First-principles data

Task: estimate the LDA result for the (111) surface of Ge (13.3 Å slab, dangling bonds saturated with H).
Answer: E_surf with the bulk solid and H₂ molecules as reference states 0.168 J m-2

Q: What does LAK give for a neutral C-on-N antisite in Hf2Zr2C3N (R3m) (32-atom cell, from the pure elements) (remark: doubtful: it includes the strain energy of another functional's geometry)?
A: The defect formation enthalpy ΔHf is 1.97 eV.

Task: estimate the LDA result for an ultrathin sheet of rhombohedral Br₃F₃Sc₂ (#146) (layer count 1) (remark: doubtful).
Answer: electron affinity 3.70 eV

In the lab, O3PbSr (Pnma) shows a volume of 14.54 Å³/atom (diffraction).
Task: estimate the LAK result for orthorhombic O₃PbSr (#74).
Answer: atomic volume 15.3 A^3/atom

Q: What does revPBE+D3(BJ) give for a neutral Si-on-Ge antisite (site 2 of 2) in SnGeSiN4 (Pm) (28-atom cell, from the pure elements) (remark: doubtful: it includes the strain energy of another functional's geometry)?
A: The defect formation enthalpy ΔHf is -2.61 eV.

Q: What does r2SCAN+D3(BJ)-ATM give for monoclinic S₂SeZn₃ (#8)?
A: The atomic volume is 20.3 A^3/atom.

Task: estimate the vdW-DF-cx result for the (100) surface of tetragonal MgO₂Pb (#129) (film 4.8 angstroms in thickness) (remark: doubtful: it includes the strain energy of another functional's geometry).
Answer: surface energy σ 1.38 J m-2

Q: What does PBE+D3(BJ) give for a neutral S_Mo center (site 2 of 2) in orthorhombic Mo₂ReS₈Ti (#25) (calculated in a cell of 24 atoms)?
A: The mean radial shift ⟨Δr⟩ of the defect's first neighbours (negative if inward) is 0.071 Å and the greatest distance moved by any host atom is 0.129 Å.

Task: estimate the optB88-vdW result for a Zn_In center in cubic GaIn₃N₄ (#215) (1/12 substitution).
Answer: computed ε(lowest unoccupied) − ε(highest occupied) 0.000 eV

Q: What does HSE06@PBE give for trigonal SSe₃W₂ (#156)?
A: The computed maximum gap around the Fermi energy is 1.278 eV and the computed ε(lowest unoccupied) − ε(highest occupied) is 1.278 eV.

Task: estimate the r2SCAN result for Sr3AsBr3 (Pm-3m).
Answer: hole effective mass (harmonic mean over directions) 0.413 m0, polycrystalline shear modulus in the Voigt-Reuss-Hill approximation 20.87 GPa, Young's modulus (Voigt–Reuss–Hill average) 51.56 GPa, C11 79.45 GPa, C12 8.99 GPa and C44 14.49 GPa

Task: estimate the PBEsol result for an ultrathin sheet of HfI₂P₂Zr.
Answer: valence band maximum below the vacuum level 5.53 eV

Task: estimate the PBEsol result for a neutral Sc_Al center in rhombohedral AlO₃Sc (#161) (supercell size: 40 atoms, reference: pure elements) (remark: doubtful: it includes the strain energy of another functional's geometry).
Answer: defect formation enthalpy ΔHf -1.12 eV

Task: estimate the PBE result for rhombohedral Fe₂In₃S₈Sc (#166).
Answer: atomic volume 21.4 A^3/atom

Q: What does PBE give for rhombohedral CMgSnTe (#160)?
A: The length of lattice vector a is 3.882 Å, the c-axis length is 21.52 Å, the D_calc is 5.013 g/cm³, the average nearest-neighbor distance ⟨dNN⟩ is 2.346 Å and the minimum atomic pair distance r_min is 2.181 Å.

Experimentally, AlO3Y (Pnma) has a bulk modulus of 192 GPa (isothermal equation of state from diffraction to 8.8 GPa).
Q: What does MACE-MPA-0 (machine-learned potential) give for rhombohedral AlO₃Y (#148)?
A: The bulk modulus B0 is 170 GPa.

Q: What does PBE give for the (112̄0) surface of hexagonal AsTi (#194) (film 9.1 angstroms in thickness)?
A: The average nearest-neighbor distance ⟨dNN⟩ is 2.499 Å, the extent of the slab's atomic coordinates along the surface normal is 7.790 Å and the minimum atomic pair distance r_min is 2.440 Å.

Task: estimate the SevenNet-0 (machine-learned potential) result for an As_Si center (next to 1 Co and 3 Ni) in trigonal Co₂NiSi₆ (#164) (1/24 substitution).
Answer: substitution energy E_sub 0.42 eV

Task: estimate the PBE result for the (112̄0) surface of wurtzite GeSi (5.9 Å slab, dangling bonds saturated with H).
Answer: E_surf with the bulk solid and H₂ molecules as reference states 0.234 J m-2

Task: estimate the PBEsol result for a Ga_Sn center in orthorhombic S₄SnSr₂ (#40) (1/4 substitution).
Answer: substitution energy E_sub 0.71 eV

Task: estimate the PBE result for the (100) surface of orthorhombic BiFeI (#31) (film 5.6 angstroms in thickness).
Answer: mean density of states in a window of roughly ±0.2 eV centred on EF 0.554 states/eV per atom, spin polarization ratio near the Fermi energy -39.49 % and maximum site-projected spin moment 2.568 μ_B

Q: What does PBEsol give for the (010) surface of monoclinic MgO₂Zn (#8) (film 4.9 angstroms in thickness)?
A: The average nearest-neighbor distance ⟨dNN⟩ is 1.901 Å, the extent of the slab's atomic coordinates along the surface normal is 3.277 Å and the minimum atomic pair distance r_min is 1.852 Å.

Q: What does r2SCAN give for a Sb_Sn center in rhombohedral CdSnTe₃ (#160) (14.3% Sb substitution)?
A: The mean density of states in a window of roughly ±0.4 eV centred on EF is 0.513 states/eV per atom.

Task: estimate the PBEsol result for Pt2Si3 (P63/mmc).
Answer: atomic volume 15.8 A^3/atom